cubic Mg<sub>3</sub>ZnO<sub>4</sub> [Pm-3m, no. 221]; revPBE+U; V/N: 9.7 A^3/atom
Al2CS [R3m], -1.2% biaxial strain in the (0001) plane; MACE-MPA-0 (machine-learned potential); V/N: 15.3 A^3/atom
trigonal GaAl<sub>2</sub>As<sub>3</sub> [P3m1, no. 156], under biaxial strain of +1.5% in the (0001) plane; r2SCAN; V/N: 23.4 A^3/atom
cubic ReNiBi [F-43m, no. 216]; PBEsol; V/N: 18.3 A^3/atom
L12 LaSn<sub>3</sub> [Pm-3m, no. 221], +1.5% uniaxial deformation along [001]; PBEsol; V/N: 26.6 A^3/atom; vs measured: unstrained LaSn3 (Pm-3m): volume 27.34 Å³/atom (diffraction)
orthorhombic MgGeO<sub>2</sub> [Cmc2<sub>1</sub>, no. 36]; rev-vdW-DF2; V/N: 12.0 A^3/atom
MgCdTe2 [P-4m2]; PET-MAD-S 1.6 (machine-learned potential); V/N: 34.4 A^3/atom
tetragonal ZrTiN<sub>2</sub> [P4/mmm, no. 123], +3% uniaxial deformation along [001]; PBE; V/N: 11.2 A^3/atom
tetragonal V<sub>2</sub>RuFe [P4/mmm, no. 123], under biaxial strain of -1.6% in the (100) plane; CHGNet 0.3.0 (machine-learned potential); V/N: 12.7 A^3/atom
trigonal In<sub>3</sub>PBi<sub>2</sub> [P3m1, no. 156]; r2SCAN; V/N: 34.0 A^3/atom
AuScTe2 [R3m]; PW91; V/N: 33.8 A^3/atom
cubic Rb<sub>2</sub>KVF<sub>6</sub> [Fm-3m, no. 225], -3.6% uniaxial deformation along [111]; PBEsol; V/N: 17.2 A^3/atom; vs measured: unstrained Rb2KVF6 (Fm-3m): volume 17.36 Å³/atom (diffraction)
tetragonal Pb<sub>2</sub>TiSnO<sub>6</sub> [P4/mmm, no. 123], at a pressure of 15 GPa; MACE-MPA-0 (machine-learned potential); V/N: 12.3 A^3/atom
orthorhombic Mg<sub>2</sub>ZnO<sub>3</sub> [Immm, no. 71]; PET-OMAD-S (machine-learned potential); V/N: 9.5 A^3/atom
IrCo2PdSi8 [P4/mmm]; MACE-MPA-0 (machine-learned potential); V/N: 14.3 A^3/atom
trigonal Hf<sub>2</sub>ZrNbS<sub>8</sub> [P-3m1, no. 164], under biaxial strain of -3% in the (0001) plane; PBE+D3(BJ); V/N: 19.7 A^3/atom
monoclinic Nb<sub>2</sub>CrSe<sub>4</sub> [C2/m, no. 12], -1% uniaxial deformation along [100]; GFN1-xTB (tight binding); V/N: 17.0 A^3/atom; vs measured: unstrained Nb2CrSe4 (C2/m): volume 19.17 Å³/atom (diffraction)
tetragonal Fe<sub>2</sub>B [I4/mcm, no. 140], FM ordering; LDA; V/N: 8.2 A^3/atom; vs measured: Fe2B (I4/mcm): volume 9.24 Å³/atom (diffraction)
rhombohedral Cd<sub>5</sub>SeTe<sub>4</sub> [R3m, no. 160], under biaxial strain of -1.6% in the (0001) plane; MACE-MPA-0 (machine-learned potential); V/N: 34.7 A^3/atom
RbFeCl3 [No. 194], -1% biaxial strain in the (0001) plane; MACE-MPA-0 (machine-learned potential); V/N: 26.0 A^3/atom
tetragonal RuFe<sub>2</sub>Ni [P4/mmm, no. 123]; PBE (remark: doubtful); V/N: 12.3 A^3/atom
monoclinic Ni<sub>3</sub>In<sub>2</sub>Bi<sub>2</sub> [C2/m, no. 12], under biaxial strain of +3% in the (100) plane; r2SCAN; V/N: 20.1 A^3/atom
rhombohedral GaAlO<sub>3</sub> [R32, no. 155], +3.6% uniaxial deformation along [0001]; PET-OMAD-S+D3(BJ) (machine-learned potential); V/N: 9.2 A^3/atom
MoP [P-6m2]; r2SCAN+rVV10; V/N: 14.3 A^3/atom; vs measured: volume 14.35 Å³/atom (diffraction)
rhombohedral ScAlO<sub>3</sub> [R32, no. 155]; SevenNet-l3i5 (machine-learned potential); V/N: 10.3 A^3/atom; vs measured: ScAlO3 (Pnma): volume 9.30 Å³/atom (293 K, diffraction)
tetragonal MnO<sub>2</sub> [P4<sub>2</sub>nm, no. 102], -0.5% uniaxial deformation along [110]; PBE; V/N: 9.4 A^3/atom; vs measured: unstrained MnO2 (P42/mnm): volume 9.24 Å³/atom (diffraction)
SnSi4Ge5 [I-4], +0.5% uniaxial strain along [001]; PBEsol; V/N: 22.7 A^3/atom
trigonal La<sub>2</sub>ScAl<sub>3</sub>O<sub>9</sub> [P-3m1, no. 164]; PBE; V/N: 10.6 A^3/atom
cubic Cu<sub>4</sub>NBr [P-43m, no. 215]; PBEsol; V/N: 17.3 A^3/atom
Ge4STe3 [Pm], +2.25% biaxial strain in the (001) plane; rev-vdW-DF2; V/N: 27.6 A^3/atom
tetragonal SrHfRu<sub>2</sub>Si<sub>2</sub> [P4mm, no. 99]; MACE-MPA-0 (machine-learned potential); V/N: 20.2 A^3/atom
tetragonal BaTiO<sub>3</sub>, +0.5% uniaxial deformation along [001]; PBEsol; V/N: 12.8 A^3/atom; vs measured: unstrained BaTiO3 (P4mm): volume 12.86 Å³/atom (diffraction)